Computed values

Ir₇Rh in #225, point defect Pt_Ir (next to 10 Ir and 2 Rh), substitution level 1/28 | r2SCAN | substitution energy: 0.11 eV
PbGaBO₄ in #62, point defect Va_B (q = 0), 28 atoms/cell | GW (G0W0@r2SCAN) | calculated widest gap near the Fermi level: 1.429 eV | calculated gap between filled and empty levels: 1.228 eV
Mg₅RhCu₄ in #123, point defect Li_Mg (site 2 of 3), substitution level 1/20 | r2SCAN | substitution energy: 0.31 eV
Zr₂Ti₂VN₅ in #166 | SG4 | density of states within about 0.4 eV of the Fermi level: 0.497 states/eV per atom
Ti₃N in #182, point defect Va_Ti (q = 0), in the nitrogen-rich limit, using a cell of 24 atoms | HSE06 (remark: doubtful: it includes the strain energy of another functional's geometry) | formation energy: 2.73 eV
SrCo₂Sb₂ (1 0 1) in #139, 8.0 Å thick layer | HISS | net magnetic moment: 0.63 μB/atom
TiSiO4 in P-421m, (001) surface, 5.7 Å film | LDA (remark: doubtful: it includes the strain energy of another functional's geometry) | surface energy: 1.10 J/m2
La₂FeSnO₆ (11-20) in #148, 5.8 Å thick layer | HSE06 (remark: not the ground state) | largest spin moment on one atom: 4.019 μB
RhPtNiGa in #216, point defect Mn_Pt, substitution level 1/8 | r2SCAN | lattice constant a: 5.974 Å | mean distance from the doped site to its 8 nearest neighbours: 2.558 Å | change in volume per atom: -0.101 %
YCuOSe in #129 | evGW0@r2SCAN | calculated widest gap near the Fermi level: 2.066 eV | calculated gap between filled and empty levels: 2.066 eV; vs measured: band gap 2.58 eV (tetragonal layered LaCuOS-type, powder, diffuse reflectance)
LiSc₂BiO₆ in #146, point defect Sb_Bi, 14.3% Sb doping | HSE06 | calculated widest gap near the Fermi level: 3.825 eV | calculated gap between filled and empty levels: 3.825 eV
ScCrO₄ in #63, substitutional vanadium impurity at the chromium site, substitution level 1/6 | HSE06 (remark: doubtful: it includes the strain energy of another functional's geometry) | substitution energy: -3.55 eV